DFT results

GGA-PBE predicts that LaMoGe3 [P63/mmc] has a density of 7.474 g/cm³, an average nearest-neighbor distance of 2.706 Å, an a of 6.338 Å, a c of 5.783 Å and a mean bond length between the Mo site and its 6 nearest neighbours of 2.608 Å. GFN1-xTB (tight binding) predicts that Mo₂S₈VW [Imm2] (-3.6% biaxial strain in the (010) plane) (remark: doubtful: it relaxed to a cell whose proportions differ from the given one's by over 8%) has an electronic DOS in a window of about ±0.4 eV centered on the Fermi energy of 0.355 states/eV per atom, a strain energy of 24.44 meV per atom and a mean in-plane stress (negative in compression) of -6.971 GPa. GGA-PBEsol predicts that CuAl2-type NiTa₂ has a mean atomic volume of 15 Å^3/atom. As measured, NiTa2 (I4/mcm) has a volume of 15.69 Å³/atom (diffraction). r²SCAN gives wurtzite AsGa (+0.75% uniaxial strain along [0001]) (remark: without LO-TO splitting) a highest optical phonon frequency at Γ of 270 cm⁻¹. In experiments on AsGa (P63mc), the highest zone-centre phonon is 267 cm⁻¹ (nanostructure, Raman scattering at room temperature). GGA-PBEsol gives NbZrCN [P4/mmm] a Debye temperature from elastic constants of 722.2 K. GGA-PBE gives Ge₂S₅Sc₂ [P3̄m1] (remark: doubtful: it includes the strain energy of another functional's geometry) an E_form of -1.1 eV/atom. DFT-LDA predicts that Ba₂GaO₆Sb [P4/mmm] has a K0 of 158 GPa. GGA-PBE predicts that LaFeNi4 [P-6m2] has an electronic DOS in a window of about ±0.2 eV centered on the Fermi energy of 0.943 states/eV per atom, a near-EF spin polarization of -58.08 % and a max. atomic spin moment ms of 2.558 μB. Experimentally, LaFeNi4 (alloy, P6/mmm) has an ordered moment of 2.11 μB (for Fe, 20 K, neutron powder diffraction). GGA-PBE gives BrNSr₂ [R3̄m] (on the lattice of Sr2NCl) an average nearest-neighbor distance of 2.755 Å and a mean bond length between the Br site and its 6 nearest neighbours of 3.183 Å. DFT-LDA predicts that VW [Cmmm] has a theoretical energy band gap of 0.0 eV. SevenNet-0 (machine-learned potential) predicts that AuCl₆GaK₂ [Fm3̄m] has an E_form of -1.3 eV/atom. PBE0@PBE gives cubic perovskite NbO₃Rb a theoretical lowest direct band-gap energy E_dir of 4.451 eV. GGA-PBEsol predicts that CoMnNi [I4mm] has a mean atomic volume of 11 Å^3/atom. MACE-MPA-0 (machine-learned potential) gives HfNbN2 [P4/mmm] a K0 of 294 GPa. MACE-MPA-0 (machine-learned potential) predicts that Ag₈Na₂Se₃Te₃ [Pmm2] (remark: without LO-TO splitting) has a highest optical phonon frequency at Γ of 134 cm⁻¹. r²SCAN predicts that Al has a K0 of 93 GPa. In experiments on Al (Fm-3m), the bulk modulus is 70 GPa. PET-OMat-S (machine-learned potential) predicts that an isolated sheet of BiSe₄Ta (+1% uniaxial strain in its plane, at right angles to a shortest lattice vector) has a strain energy of 0.561 meV per atom and an in-plane uniaxial stress (+ tensile, − compressive) of 0.426 N/m. AM05 gives Fe₂MnNi₃ [P2/m] (-2.25% biaxial strain in the (001) plane) an electronic DOS in a window of about ±0.2 eV centered on the Fermi energy of 1.034 states/eV per atom, a near-EF spin polarization of 26.85 % and a max. atomic spin moment ms of 2.332 μB. rSCAN gives RhCuAl4 [I422] (+2% uniaxial strain along [110]) an electronic DOS in a window of about ±0.2 eV centered on the Fermi energy of 0.373 states/eV per atom. GGA-PBEsol gives Ag2PbSnS4 [C2/m] (-0.8% uniaxial strain along [100]) an a of 12.38 Å, a length of lattice vector b of 3.882 Å, a c of 6.827 Å, a density of 6.909 g/cm³, an average nearest-neighbor distance of 2.669 Å and a shortest bond length from Ag to its first coordination sphere of 2.624 Å. WC predicts that CdTe (+1.2% biaxial strain in the (001) plane) has a mean atomic volume of 34 Å^3/atom. Experimentally, unstrained CdTe (F-43m) has a volume of 34.01 Å³/atom (diffraction). Vashishta (force field) predicts that zinc-blende InP [F-43m] (-2.25% uniaxial strain along [110], other dimensions held) has a lowest Γ-point phonon frequency excluding acoustic modes (imaginary reported as negative) of 336.1 cm⁻¹. DFT-LDA predicts that LaTe₆Y [Amm2] (-0.5% biaxial strain in the (001) plane) has a mean atomic volume of 30 Å^3/atom. PET-OMat-S (machine-learned potential) gives AlAsPTl [P3m1] an E_form of -0.1 eV/atom. WC predicts that cubic F₂Sr [Fm3̄m] (+0.5% biaxial strain in the (110) plane) has a strain energy of 0.327 meV per atom and a mean in-plane stress (negative in compression) of 0.651 GPa. GW (G0W0 from PBE) gives Ge₂HfN₄O₂Si [P1] (-1% uniaxial strain along [010]) a theoretical energy band gap of 4.7 eV. HSEsol predicts that BiGe₂SbTe₅ [P3m1] has a theoretical energy band gap of 0.6 eV. optB88-vdW gives Ga₃InS₃Se [P3m1] (-2% uniaxial strain along [0001]) a strain energy of 1.298 meV per atom and a stress along the uniaxial loading direction (positive for tension) of -0.893 GPa. PET-MAD-S 1.6 (machine-learned potential) gives Mg17La2 [P63/mmc] (-1% biaxial strain in the (11-20) plane) a mean atomic volume of 24 Å^3/atom. In experiments on unstrained Mg17La2 (P63/mmc), the volume is 25.05 Å³/atom (diffraction). GGA-PBE predicts that ordered In₀.₅Ga₁.₅O₃ [Cm] (-3% biaxial strain in the (010) plane) has a maximum first-shell Ga–neighbour separation r_max of 2.137 Å and an out-of-plane strain normal to (010) of 2.043 %. r²SCAN predicts that CrLi₂MnO₄ [C2/c] has a theoretical band gap on the k-point mesh, which may exceed the true gap (0 if below 0.1 eV) of 1.26 eV. GGA-PBE gives Ni3Cu3Sn2 [Amm2] an electronic DOS in a window of about ±0.2 eV centered on the Fermi energy of 0.555 states/eV per atom.